orthorhombic PdNiSi$_{2}$ in No. 31; DFT (LDA); D(E) averaged from about 0.2 eV below to about 0.2 eV above E$_{F}$: 0.307 states/eV per atom
orthorhombic HfTiSi$_{2}$ in No. 26; DFT (PBEsol); D(E) averaged from about 0.2 eV below to about 0.2 eV above E$_{F}$: 0.274 states/eV per atom
trigonal FeI$_{2}$ (ferrous iodide) in No. 164; rev-vdW-DF2 (remark: not the ground state); D(E) averaged from about 0.2 eV below to about 0.2 eV above E$_{F}$: 1.105 states/eV per atom; average v$_{F}$: 1.000 10⁵ m/s; near-E$_{F}$ spin polarization: -96.89 %; largest on-site spin moment: 3.360 μ_B [measured: ordered moment = 3.7 μB (for Fe)]
cubic Rh (rhodium metal) in No. 225; DFT (PBEsol); D(E) averaged from about 0.2 eV below to about 0.2 eV above E$_{F}$: 1.272 states/eV per atom; average v$_{F}$: 6.198 10⁵ m/s
rhombohedral WRu in No. 166; WC; D(E) averaged from about 0.2 eV below to about 0.2 eV above E$_{F}$: 0.930 states/eV per atom; average v$_{F}$: 5.659 10⁵ m/s
tetragonal SnSi$_{2}$ in No. 139, (110) surface plane, 9.4 Å thick film; SCAN (remark: doubtful: the k-mesh, or the interpolation on it, may be too coarse); D(E) averaged from about 0.2 eV below to about 0.2 eV above E$_{F}$: 0.422 states/eV per atom
hexagonal NbSeTe in No. 186, ultrathin sheet, 2 layers thick; PBE+D3(BJ); D(E) averaged from about 0.2 eV below to about 0.2 eV above E$_{F}$: 1.020 states/eV per atom
tetragonal TiCoCuAl in No. 99, (110) surface plane, 5.9 Å thick film; r2SCAN+rVV10; D(E) averaged from about 0.2 eV below to about 0.2 eV above E$_{F}$: 0.552 states/eV per atom